{"formula": "CdI2-type HfSe2", "case": "uniaxial strain ∥ [11-20]: +1.6%, transverse dimensions constant", "xc": "PET-MAD-S 1.6+D3(BJ) (machine-learned potential)", "E_strain [meV atom⁻¹]": 2.251, "axial stress under uniaxial loading (tensile positive) [GPa]": 1.768}
{"formula": "ordered NaBr0.75Cl0.25", "sg": "Pm-3m", "xc": "DFT (PBE)", "formation enthalpy [eV per atom]": -1.69}
{"formula": "PtTiRb4Br12", "sg": "P-3m1", "case": "under biaxial strain of +1.6% in the (0001) plane", "xc": "DFT (PBEsol)", "volume [Å³/atom]": 33.0}
{"formula": "cubic perovskite AlLaO3", "case": "under biaxial strain of +3% in the (111) plane", "xc": "DFT (PBE)", "m_h* (harmonic average over directions) [m_0]": 0.950, "E_strain [meV atom⁻¹]": 25.22, "mean in-plane stress σ_∥ (positive = tensile) [GPa]": 11.68}
{"formula": "PbGe", "sg": "P6_3mc", "xc": "r2SCAN meta-GGA", "density of electronic states g(E) within roughly 0.2 eV on either side of the Fermi level [states/eV per atom]": 0.110}
{"formula": "AgInCu", "sg": "I4mm", "xc": "DFT-LDA", "remark": "doubtful", "Fermi-surface average of v_F [10⁵ m/s]": 11.76}
{"formula": "geikielite (TiMgO3)", "xc": "rigid-ion Morse (force field)", "ΔE relative to I4/mcm [meV atom⁻¹]": -95.40}
{"formula": "ordered Ge0.5Si0.5C", "sg": "P-6m2", "xc": "r²SCAN+rVV10", "volume [Å³/atom]": 15.0}
{"formula": "ordered Zn0.5Cd0.5Ge0.5Si0.5O3", "sg": "R3", "xc": "r2SCAN meta-GGA", "remark": "doubtful", "m_h* (harmonic average over directions) [m_0]": 2.330}
{"formula": "WMo3Te8", "sg": "Pm", "case": "-2% biaxial strain in the (001) plane", "xc": "PBE+D3(BJ)", "density of electronic states g(E) within roughly 0.4 eV on either side of the Fermi level [states/eV per atom]": 0.337, "E_strain [meV atom⁻¹]": 9.470, "mean in-plane stress σ_∥ (positive = tensile) [GPa]": -2.860}
{"formula": "ordered Mg0.25Zn0.75Te", "sg": "P6_3mc", "xc": "DFT (PBEsol)", "density [g/cm^3]": 5.186, "average nearest-neighbour interatomic distance [Å]": 2.648, "a [Å]": 8.693, "unit-cell parameter c [Å]": 7.151, "average Mg-site bond length (4 nearest neighbors) [Å]": 2.767}
{"formula": "ordered In0.5Al0.5N", "sg": "R3m", "xc": "DFT (PBE)", "a [Å]": 3.330, "unit-cell parameter c [Å]": 16.55, "density [g/cm^3]": 5.322, "average nearest-neighbour interatomic distance [Å]": 1.965}
{"formula": "In3GaTe2Se2", "case": "sheet, +1% uniaxial strain in its plane, at right angles to a shortest lattice vector", "xc": "PBE+D3", "remark": "doubtful", "electron affinity (EA) [eV]": 4.29}
{"formula": "BeK4PAs", "sg": "R3m", "case": "+2.25% [1-100]/[0001] shear strain", "xc": "DFT (PBE)", "conduction-band effective mass [m_0]": 0.28}
{"formula": "MnHfP", "sg": "P4/nmm", "xc": "DFT (PBE)", "magnetic moment [μB/atom]": 0.58, "experiment": "MnHfP (orthorhombic TiNiSi-type, Pnma): saturation moment per atom = 0.6667 μB (2 K, magnetometry)"}
{"formula": "WTa2CN2", "sg": "Pm", "case": "under biaxial strain of -1.2% in the (010) plane", "xc": "DFT (PBE)", "volume [Å³/atom]": 11.2}